Task: estimate the rigid-ion Morse (force field) result for monoclinic ZrO2 (space group P21/c).
Answer: volume 12 Å³/atom
Experiment gives ZrO2 (P21/c) a volume of 11.88 Å³/atom (diffraction).

Q: What does DFT-PBE give for a (11-20) thin film of GaIn2As3 (t_film ≈ 11 Å, surface ∥ parent {110}_cubic, outermost As → P)?
A: The ionization energy is 5.0 eV.

Task: estimate the DFT-PBEsol result for a neutral C interstitial in RuB2 (space group Pmmn) (24-atom cell, B-rich).
Answer: formation energy 5.2 eV

Task: estimate the PET-OMat-S (machine-learned potential) result for a neutral missing carbon atom (VC) in NbTaCN (space group Pmm2) (32-atom cell, μi = μi(pure element)).
Answer: formation energy 2.1 eV

Q: What does DFT (r2SCAN) give for a neutral V vacancy (site 1 of 2) in YInV2O8 (space group I-4) (24-atom cell)?
A: The mean outward shift of the defect site's first shell of neighbours is 0.209 Å and the largest shift of a host atom is 0.288 Å.

Q: What does DFT-PBEsol give for a (001) thin film of indium (In) (~13 Å thick, outermost In replaced by Ag) (remark: doubtful)?
A: The work function is 3.9 eV.

Task: estimate the DFT-PBE result for rock-salt zirconium mononitride (remark: doubtful: it includes the strain energy of another functional's geometry).
Answer: formation energy -1.8 eV/atom
As measured, ZrN (Fm-3m) has a formation enthalpy of -365.3 kJ/mol (298 K, NIST-JANAF thermochemical tables).

Task: estimate the AM05 result for the (10-10) In6As3SbP2 surface (space group P31m) (12.9 Å thick).
Answer: ionization energy 4.8 eV